Calculated properties

Compound & Symmetry & Case & lab value & Functional & Remark & Result \\
\hline
AuBaSc & P4/nmm & (100) slab, 9.6-Å-thick slab & - & BEEF-vdW & - & vacuum work function 2.75 eV \\
Ag$_{2}$SeSiTe$_{2}$ & Cmc2$_{1}$ & - & - & DFT (PBEsol) & - & Debye temperature (elastic) 177.6 K \\
PdTa$_{5}$ & P$\bar{1}$ & - & - & DFT (r2SCAN) & - & bulk modulus B 211 GPa \\
tantalum nitride (TaN) & I4$_{1}$md & (110) slab, 17.4-Å-thick slab & - & HISS+SOC & - & electron affinity χ 2.31 eV \\
Ag3In & I4/mmm & (100) surface, 4.2 Å film & - & hybrid DFT (HSE06) & doubtful: it includes the strain energy of another functional's geometry & surface energy per unit area 0.77 J/m2 \\
molybdenum mononitride (MoN) & P6$_{3}$/mmc & Ga$_{Mo}$ (site 1 of 2), 1 of 16 replaced & - & hybrid DFT (HSE06) & doubtful: it includes the strain energy of another functional's geometry & substitutional energy 2.03 eV \\
CuPt$_{3}$Y$_{2}$ & P6$_{3}$/mmc & Ta$_{Y}$, 1 of 12 replaced & - & r2SCAN+SOC & - & electronic density of states near the Fermi level (within about 0.4 eV) 0.473 states/eV per atom \\
GeNi$_{5}$S$_{2}$ & I4/mmm & 2D sheet, number of layers: 1 & - & DFT (r2SCAN) & - & electronic density of states near the Fermi level (within about 0.2 eV) 0.617 states/eV per atom \\
strontium carbonate (SrCO$_{3}$) & Ama2 & (110) slab, 8.0-Å-thick slab & - & r2SCAN+D4 & - & surface energy per unit area 0.54 J/m2 \\
CaZn4Si3 & P4/mmm & As substituting for Si (5-fold site), 8.33% As & - & DFT (r2SCAN) & - & electronic density of states near the Fermi level (within about 0.4 eV) 0.168 states/eV per atom \\
CaPdAuGa2 & - & (100) film, about 8 Å thick (on the ordered crystal's own axes), with Ag for the outermost Au & - & HSEsol & - & calculated band gap 0.00 eV \\
Al$_{6}$Y & P4/nbm & neutral Y$_{Al}$ (5-fold site), 28 atoms/cell & - & DFT (r2SCAN) & - & avg. 1NN radial relaxation around the defect (+ outward, − inward) 0.495 Å; maximum host-atom displacement Δr$_{max}$ 1.790 Å \\
AgIrMoW & Pmma & (100) slab, 8.9-Å-thick slab & - & hybrid DFT (HSE06) & - & electronic density of states near the Fermi level (within about 0.2 eV) 0.610 states/eV per atom \\
Au$_{3}$Pd$_{4}$Sc & I4/mmm & (100) slab, 6.1-Å-thick slab & - & HISS & - & calculated band gap 0.00 eV \\
Cu$_{2}$In$_{2}$S$_{2}$SeTe & P1 & - & - & DFT (r2SCAN) & - & cell volume per atom 24.2 Å³ per atom \\
tetragonal BiOBr & P4/nmm & - & volume = 20.64 Å³/atom (diffraction) & rev-vdW-DF2 & - & cell volume per atom 21.2 Å³ per atom \\
NiPd$_{2}$Zn$_{3}$ & P4/mmm & - & - & SG4 & - & electronic density of states near the Fermi level (within about 0.4 eV) 0.293 states/eV per atom \\
Co$_{2}$Ti$_{2}$Y & I4/mmm & (100) slab, 8.2-Å-thick slab & - & DFT (PBEsol) & - & electronic density of states near the Fermi level (within about 0.2 eV) 1.244 states/eV per atom \\
AlLaMgNi & Cmc2$_{1}$ & - & - & hybrid DFT (HSE06) & - & electronic density of states near the Fermi level (within about 0.2 eV) 0.301 states/eV per atom \\
Ge7C & Pmm2 & Al substituting for Ge (site 1 of 5), 1 in 56 & - & DFT (r2SCAN) & - & substitutional energy 0.17 eV \\
In$_{2}$Se$_{5}$ & C2/m & - & - & MS-PBEl & - & reciprocal of the direction-averaged inverse hole effective mass 1.032 m_0 \\
Ga2Al3AsSb4 & Cm & (010) surface, 4.3 Å film & - & hybrid DFT (HSE06) & - & VBM depth below vacuum 5.55 eV \\
GeIn$_{4}$Pb$_{3}$Te$_{4}$ & Pm & - & - & HSE06+D3(BJ) & doubtful: it includes the strain energy of another functional's geometry & formation energy from the elements -0.08 eV/atom \\
manganese(II) sulfide (MnS) & I$\bar{4}$m2 & P$_{S}$, 1 of 16 replaced & - & SOGGA & doubtful & total spin moment per cell 0.022 μ_B; largest local spin magnetic moment μ$_{spin}$ 3.819 μ_B \\